Calculated properties

GGA-PBE gives rhombohedral ordered InP₀.₅As₀.₅ [R3m, No. 160] (+1.2% isotropic strain within the (11-20) plane) a cell parameter a of 4.324 Å, a unit-cell parameter c of 21.30 Å, a density of 4.893 g/cm3, an average nearest-neighbour interatomic distance of 2.621 Å, a minimum distance from In to its nearest neighbors of 2.604 Å and a longest In bond length in the first coordination shell of 2.698 Å. GGA-PBE predicts that cubic hafnium(IV) nitride (+1% isotropic strain within the (111) plane) has a cell parameter a of 6.739 Å, a density of 12.84 g/cm3, an average nearest-neighbour interatomic distance of 2.196 Å, a minimum distance from N to its nearest neighbors of 2.193 Å, a longest N bond length in the first coordination shell of 2.646 Å and an out-of-plane strain normal to (111) of -0.760 %. In experiments on unstrained Hf3N4 (Th3P4 type, I-43d), a = 6.701 Å. In experiments on unstrained Hf3N4 (cubic (c-Hf3N4), I-43d), the density is 13.06 g/cm³. PBE+D3(BJ) predicts that Ta2Mo2S5Se3 [Pm] has a cell parameter a of 5.674 Å, a lattice parameter b of 3.278 Å, a unit-cell parameter c of 12.25 Å, a density of 6.932 g/cm3, an average nearest-neighbour interatomic distance of 2.455 Å and a conventional unit-cell parameter β of 90.68 °. GGA-PBEsol gives rhombohedral Al₂Ga₃InP₆ [R3, No. 146] a cell parameter a of 6.738 Å, a unit-cell parameter c of 19.25 Å, a density of 3.712 g/cm3, an average nearest-neighbour interatomic distance of 2.372 Å, a minimum distance from Ga to its nearest neighbors of 2.364 Å and a longest Ga bond length in the first coordination shell of 2.389 Å. GGA-PBE predicts that monoclinic Pt₃CoGe₄ [Pm, No. 6] has a cell parameter a of 5.608 Å, a lattice parameter b of 3.683 Å, a unit-cell parameter c of 6.158 Å, a density of 12.20 g/cm3, an average nearest-neighbour interatomic distance of 2.454 Å and a conventional unit-cell parameter β of 90.17 °. r2SCAN meta-GGA predicts that tetragonal TlAg₂Se₂ [I4/mmm, No. 139] has a cell parameter a of 4.117 Å, a unit-cell parameter c of 14.50 Å, a density of 7.812 g/cm3 and an average nearest-neighbour interatomic distance of 2.856 Å. r2SCAN meta-GGA predicts that rhombohedral Ga₇Te₁₀ [R32, No. 155] (under an applied pressure of 4 GPa) has a cell parameter a of 13.91 Å, a unit-cell parameter c of 17.48 Å, a density of 6.001 g/cm3, an average nearest-neighbour interatomic distance of 2.565 Å, a minimum distance from Te to its nearest neighbors of 2.540 Å and a longest Te bond length in the first coordination shell of 2.644 Å. In experiments on Ga7Te10 (R32) at ambient pressure, a = 14.323, c = 17.855 Å (diffraction). GGA-PBEsol predicts that monoclinic ReCsN₂F₂ [C2/c, No. 15] ([100] axis strained uniaxially by +2%) has a cell parameter a of 9.401 Å, a lattice parameter b of 7.958 Å, a unit-cell parameter c of 6.507 Å, a density of 5.628 g/cm3, an average nearest-neighbour interatomic distance of 2.014 Å and a minimum distance from N to its nearest neighbors of 1.744 Å.